DD-RSH-CAM predicts that BeZn3S4 (P-43m) has a computed band gap of 4.66 eV.

HSE06 gives wolframite-type MgWO4 (P2/c) ([100]–[010] shear strain: +3.38%) a computed band gap of 4.87 eV. As measured, unstrained MgWO4 (P2/c) has a band gap of 4.95 eV (77 K, excitation threshold of thermally stimulated luminescence).

HSE06 predicts that Ga3P2As (I-4m2) has a computed smallest direct gap of 2.199 eV.

GFN1-xTB (tight binding) gives In2Al5P3As4 (R3m) a volume of 22.8 Å³/atom.

PBEsol gives Ti2Ta (Cmcm) (at the lattice parameters of Ti2V) a density of states within about 0.2 eV of the Fermi level of 1.116 states/eV per atom.

HSE06+BSE predicts that Sr3V2O8 (R-3m) has a binding energy of the lowest direct exciton of 1.973 eV, an energy of the lowest bright exciton of 3.678 eV and a refractive index at 589 nm with excitons of 1.974.

HSE06 predicts that V2GaN (R-3m) has a density of states within about 0.2 eV of the Fermi level of 0.640 states/eV per atom and a mean Fermi velocity of 4.397 10⁵ m/s.

HISS gives NaGaH4 (F-43m) a computed band gap of 6.06 eV.

PET-OMAD-S (machine-learned potential) predicts that YAuZnIn (F-43m) has a bulk modulus of 84 GPa.

BLYP predicts that ordered Ba0.8Ca0.2Te (I4/mmm) has a hole mass (harmonic mean over directions) of 0.421 m_e.

r2SCAN+D3(BJ) predicts that Hf2TaReS4Se4 (C2/m) has a lowest optical phonon at the zone centre (negative if imaginary) of -107.6 cm⁻¹.

HSE06 predicts that In2GaAl2As5 (R3m) (at the lattice parameters of In2GaAl2P5) has a computed band gap of 1.51 eV.

PBEsol predicts that AlB2-type ScB2 (P6/mmm) ((0001)-plane biaxial strain: +1.6%, cell clamped out of plane) (remark: without LO-TO splitting) has a top optical phonon of 723 cm-1.

PBEsol gives Mo6CoCu (Pm-3) a density of states within about 0.2 eV of the Fermi level of 1.148 states/eV per atom, a spin polarisation near the Fermi level of -19.57 %, a shear modulus (Hill average) of 102.5 GPa, a Young's modulus (Hill average) of 271.6 GPa, an elastic constant C11 of 481.3 GPa and an elastic constant C12 of 146.1 GPa.

LDA predicts that CdHf3N4 (Pm-3m) has an energy of formation of -1.79 eV/atom.

PET-OMat-S (machine-learned potential) predicts that Fe2CoPt3 (P2/m) (remark: without LO-TO splitting) has a top optical phonon of 235 cm-1.